Calculated properties

SnSbSe (Pnna, #52) / r2SCAN+rVV10 / average volume per atom 33.6 A^3/atom
NbWFe2Co8 (P-4m2, #115), +0.75% equibiaxial strain in (100) / CHGNet 0.3.0 (machine-learned potential) / strain energy 1.382 meV/atom / direction-averaged in-plane stress σip (positive for tension) 2.513 GPa
C10H8Br2Cl2Sb2Pt (P-1, #2) / PET-MAD-S 1.6 (machine-learned potential) (remark: doubtful: it includes the strain energy of another functional's geometry) / formation enthalpy 0.02 eV per atom
Y2H2BrI3 (P-3m1, #164), P-3m1 configuration, 20% heteroatomic pairs / r2SCAN+D3(BJ) / CBM effective mass 0.89 m0
MoAl2 (I4/mmm, #139) / MS-B86bl / density of states within about 0.2 eV of the Fermi energy 0.907 states/eV per atom / Fermi velocity averaged over the Fermi surface 3.092 10⁵ m/s
Zr5Al3 (I4/mcm, #140), -1.5% [001] uniaxial strain / PBEsol (remark: doubtful: the average over energy may be far from the value at the Fermi level itself, and can even change the other way) / density of states within about 0.4 eV of the Fermi energy 1.097 states/eV per atom
Sr6AsP2At3 (C2/m, #12) / r2SCAN / average volume per atom 36.6 A^3/atom
KSbF6 (Fm-3m, #225) / SevenNet-0 (machine-learned potential) / average volume per atom 23.7 A^3/atom
Ca2CrAs3 (P-1) / PBEsol / bulk modulus K 51 GPa
TiW2Se4Te2 (P3m1, #156) / r2SCAN+rVV10 / density of states within about 0.2 eV of the Fermi energy 0.298 states/eV per atom
Sn3Ge2Si (P3m1, #156), -0.75% equibiaxial strain in (0001) / MACE-MPA-0 (machine-learned potential) / strain energy 0.782 meV/atom / direction-averaged in-plane stress σip (positive for tension) -0.591 GPa
Cu2MnSiSSe3 (Cm, #8) / TPSS / computed energy band gap 0.59 eV
AgCr4MnSe8 (F-43m, #216) / HSE06 (remark: doubtful: it includes the strain energy of another functional's geometry) / formation enthalpy -0.81 eV per atom
CdInBr3 (Pnma, #62), in the MgInBr3 lattice / r2SCAN / mean nearest-neighbor separation 2.831 angstrom / average distance from the Cd site to its 6 nearest neighbors 2.777 angstrom
AlSnSb (P-3m1, #164) / HSE06 / computed lowest direct band-gap energy E_dir 0.966 eV
CuCoSnTe4 (Imma, #74) / PBEsol+DMFT / maximum PM-phase persistent d-shell moment 0.265 Bohr magnetons / instantaneous d-shell moment (maximum over sites) 1.391 Bohr magnetons / m*/m_band 1.217
Ti2Ir (Fd-3m, #227) / SevenNet-l3i5 (machine-learned potential) / G_Hill 29.32 GPa / Hill-averaged Young's modulus 83.50 GPa / elastic constant C11 230.4 GPa / elastic constant C12 159.2 GPa / elastic constant C44 25.74 GPa / VRH Poisson's ratio 0.424
Ti3Ni2Cu (P-3m1, #164) / r2SCAN / average volume per atom 13.7 A^3/atom
PtAu (R-3m) / LDA / density of states within about 0.2 eV of the Fermi energy 0.600 states/eV per atom / Fermi velocity averaged over the Fermi surface 6.432 10⁵ m/s
Ni3GaC (Pm-3m) / PBEsol / density of states within about 0.2 eV of the Fermi energy 0.446 states/eV per atom / G_Hill 71.97 GPa / Hill-averaged Young's modulus 194.9 GPa / elastic constant C11 399.5 GPa / elastic constant C12 134.2 GPa / elastic constant C44 46.59 GPa
CdPb4Se5 (I4/mmm, #139), +2% equibiaxial strain in (110) / DD-PBE0 / computed energy band gap 0.71 eV
TiGeO4 (C2/m, #12) / GW (G0W0 from HSE06) / computed lowest direct band-gap energy E_dir 5.507 eV / median energy of optical excitations 9.787 eV
SiO2 (Cc, #9), +0.75% equibiaxial strain in (001) / PBEsol / computed lowest direct band-gap energy E_dir 5.582 eV [observed: unstrained SiO2 (P42/mnm): optical gap = 8.75 eV (single crystal, 290 K, optical absorption threshold)]
C18H16Cl2N4O2Se2 (P-1, #2) / rVV10 / bulk modulus K 14 GPa